| crystal | symmetry | system | method | result | experimental value |
|---|---|---|---|---|---|
| K2CdSnS4 | I-4 | - | DFT (r2SCAN) | static relative permittivity 11 | - |
| TlBa2TaO6 | R-3 | - | DFT (r2SCAN) | effective hole mass mh* along the direction of largest mass 0.93 mₑ; splitting between the top two valence bands at the VBM 0.01 eV; minimum energy separation to the next conduction band for states near the CBM 1.96 eV; minimum energy spacing between the highest and second-highest valence bands near the band edge 0.00 eV; energy of the lowest opposite-spin conduction state above the conduction band minimum 0.00 eV; magnitude of the exchange splitting of the valence band edge 0.00 eV | - |
| CsNaPdC2 | Pmm2 | - | DFT (r2SCAN) | atomic volume 26 A^3/atom | - |
| AuO | P42/mmc | - | DFT (r2SCAN) | crystallographic density Dx 11.71 g cm⁻³; cohesive energy per atom 3.08 eV/atom; Fermi-level density of states 0.341 per eV per atom | - |
| CaCu4Al8 | I4/mmm | - | r2SCAN+rVV10 | heat of formation -0.3 eV/atom | - |
| LiPtSn | F-43m | - | DFT (r2SCAN) | solar absorption efficiency of a flat surface 24 %; quasi-static Q_LSPR (−ε1/ε2) at 633 nm 2.14; reflectance at 633 nm 82 %; visible light transmission (VLT) at 10 nm film thickness 45 %; 633 nm reflectivity contrast between light polarizations 0 points; ⟨ε2^inter⟩ (λ = 800–2500 nm) 23.8 | - |
| Ca2Fe2N3 | C2/m | - | DFT (r2SCAN) | largest local moment 2.84 Bohr magnetons; saturation magnetization 0.00 T; energetic preference for ferromagnetism over the lowest-lying alternative ordering -519 meV per magnetic atom | - |
| Cs2Sr2(CO3)3 | I213 | - | DFT (r2SCAN) | magnetization M 0.0 μ_B/atom | - |
| Sc4Pb2C | I4/mmm | - | DFT (r2SCAN) | crystallographic density Dx 6.64 g cm⁻³; formation energy with respect to competing phases -20 meV atom⁻¹; Fermi-level density of states 0.08 per eV per atom | - |
| MoO3 | P21/c | - | hybrid DFT (HSE06) | calculated smallest valence-to-conduction band separation at the same k-point 3.15 eV | MoO3 (orthorhombic alpha-MoO3, Pnma): smallest direct gap = 3.2 eV (nanostructure, diffuse reflectance spectroscopy) |
| Na5PS4Br2 | Amm2 | - | r2SCAN+rVV10 | maximum electromechanical coupling coefficient k_t² 18.7 %; maximum longitudinal piezoelectric constant e33 0.65 C/m2; maximum effective transverse piezoelectric coefficient e31,f 1.47 C/m2; maximum piezoelectric energy-harvesting FOM (e31,f)²/(ε_0ε_r) 16.0 GPa; dh 8.0 pC/N; minimum principal piezoelectric strain coefficient for a field along the polar axis -18.2 pC/N | - |
| TcP | Pnma | - | isotropic Eliashberg theory in PBEsol | superconducting critical temperature Tc from the isotropic Eliashberg equations 2.7 K | - |
| NbAs2S2 | P-3m1 | - | r2SCAN+D3 | crystallographic density Dx 4.82 g cm⁻³; formation energy with respect to competing phases 37 meV atom⁻¹; Fermi-level density of states 0.47 per eV per atom | - |
| CsGaSe2-mC16 | C2/c | - | r2SCAN+rVV10 | calculated smallest valence-to-conduction band separation at the same k-point 3.10 eV | - |
| CaBrCl | Pca21 | - | G0W0 from r2SCAN (with r2SCAN's spin-orbit coupling added) | calculated min. direct gap (G0W0, incl. SOC) 7.64 eV; calculated G0W0+SOC direct–fundamental gap difference 0.00 eV | - |
| ZnCN2 | I-42d | - | r2SCAN+rVV10 | crystallographic density Dx 3.42 g cm⁻³; formation energy with respect to competing phases -121 meV atom⁻¹; cohesive energy per atom 4.91 eV/atom | - |
| KFeZnAs2 | I-4m2 | - | DFT (r2SCAN) | heat of formation -0.4 eV/atom | - |
| HgPbP14 | Pnma | temperature: 300 | DFT (r2SCAN) | 4-phonon to total scattering rate ratio for heat-carrying modes (phonon BTE, r2SCAN, 300 K) 8 %; MFP below which phonons contribute 50% of κ_lat at 300 K (r²SCAN, BTE) 15.8 nm | - |
| LiHfSe2 | P-3m1 | - | r2SCAN+rVV10 | energy width ΔE of the transparent range above the lowest plasmon resonance 0.39 eV; bandwidth of hyperbolic dispersion 1.00 eV; chroma √(a*² + b*²) 19; CIELAB lightness 54; colour coordinate a* -11; color coordinate b* -15 | - |
| Li7Ag2As3 | Imm2 | - | hybrid DFT (HSE06) | calculated bandgap energy 1.1 eV | - |
| PdTe5 | P2/m | - | DFT (r2SCAN) | magnetization M 0.0 μ_B/atom | - |
| La2RuOs3 | R-3m | - | DFT-PBEsol | crystallographic density Dx 14.09 g cm⁻³; Fermi-level density of states 1.22 per eV per atom | - |
| KSbTe2 | R-3m | - | r2SCAN+rVV10 | magnetization M 0.0 μ_B/atom | - |
| LaTeF | P63/mmc | - | r2SCAN+rVV10 | crystallographic density Dx 6.59 g cm⁻³; cohesive energy per atom 5.63 eV/atom | - |